Within GGA-PBEsol, a (001) film of YS (thickness ≈ 11 Å, Mn substituted for the outermost Y) is found to have a magnetic moment of 1.08 μ_B/atom.
A neutral Fe vacancy (13-fold site) in Fe6BSi2 (P31m) (27-atom cell, from the pure elements) was studied in LDA (remark: doubtful: it includes the strain energy of another functional's geometry), where its formation energy E_f equals 1.73 eV.
Within r²SCAN, TaRh4Al5 (P4/mmm) is found to have a mean density of states in a window of roughly ±0.2 eV centred on E_F of 0.293 states/eV per atom.
a GeSi4(101) slab (I4_1/amd) (H-capped slab of thickness 11.5 Å) was studied in HSE06, where its ionization energy equals 4.99 eV.
Within HSE06, a PdAg5(010) slab (Cmmm) (12.0 Å slab) is found to have a mean density of states in a window of roughly ±0.2 eV centred on E_F of 0.213 states/eV per atom.
Ta6VRu (I4/mmm) was studied in GGA-PBEsol, where its mean density of states in a window of roughly ±0.4 eV centred on E_F equals 0.956 states/eV per atom.
Within GAM, a substitutional W impurity at the Ta site in TaNbNi2Al4 (Cm) (substitution level 1/4) is found to have a mean density of states in a window of roughly ±0.4 eV centred on E_F of 0.714 states/eV per atom.
CaY2ZrP4 (P2/m) was studied in AM05, where its mean density of states in a window of roughly ±0.4 eV centred on E_F equals 0.178 states/eV per atom.
Within optB88-vdW, Ta substituting for Nb (site 3 of 5) in Nb14VSn (P4/mmm) (1 in 28) is found to have a mean density of states in a window of roughly ±0.4 eV centred on E_F of 1.162 states/eV per atom.
Fe substituting for V (site 4 of 4) in V15Ru (Pm-3m) (1 in 30) was studied in r²SCAN, where its substitutional energy equals -0.05 eV.
Within PET-OMAD-S (machine-learned potential), Ba2Ir2BGe2 (C2/m) is found to have a ΔE_f of -0.59 eV per atom.
Within PET-OMat-S (machine-learned potential), a Pd3Se2(0001) slab (R32) (7.8 Å slab) is found to have a specific surface energy of 0.85 J/m^2.
A neutral missing Ta atom in Ti3TaC (C2/m) (30-atom supercell, elemental reference states) was studied in AM05 (remark: doubtful: it includes the strain energy of another functional's geometry), where its formation energy E_f equals 2.64 eV.
A neutral Ru vacancy in ZrRu2Si2 (I4/mmm) (25-atom cell, from the pure elements) was studied in LDA (remark: doubtful: it includes the strain energy of another functional's geometry), where its formation energy E_f equals 2.16 eV.
Sn substituting for Pd in Pd2In3 (P-3m1) (8.33% Sn) was studied in r²SCAN, where its mean density of states in a window of roughly ±0.4 eV centred on E_F equals 0.239 states/eV per atom.
A sheet of HfZrS2Te2 was studied in r²SCAN, where its electron affinity χ equals 4.94 eV.
A neutral missing Ti atom in CrTiHfN3 (P3m1) (24-atom supercell, elemental reference states) was studied in LAK (remark: not the ground state; doubtful: it includes the strain energy of another functional's geometry), where its formation energy E_f equals 1.92 eV.
Within r2SCAN+D3(BJ), rhombohedral MoS2 is found to have an a of 3.171 Å and a c lattice constant of 18.44 Å. Measurements on it find a = 3.17, c = 18.38 Å (3-layer polytype).
SrRuRhP2 (I-4m2) was studied in r²SCAN, where its cell volume per atom equals 18.6 Å³/atom.
Within rSCAN, Pb substituting for Si (site 3 of 3) in Mg9Si5 (P63/m) (1 in 10) is found to have a mean density of states in a window of roughly ±0.4 eV centred on E_F of 0.098 states/eV per atom.
Within r²SCAN, TaMoC2 (P3) is found to have a mean density of states in a window of roughly ±0.4 eV centred on E_F of 0.296 states/eV per atom.
a CrRh(110) slab (P4/mmm) (7.4 Å slab) was studied in GGA-PBEsol (remark: doubtful), where its E_vac − E_F equals 4.73 eV.
Within GGA-PBEsol, Cr2Ag2SbS6 (C2/m) is found to have a magnetic moment of 0.45 μ_B/atom.
a LiMnF4(110) slab (P2_1/c) (8.5 Å slab) was studied in LDA+U, where its maximum atom-resolved spin moment equals 3.719 μ_B.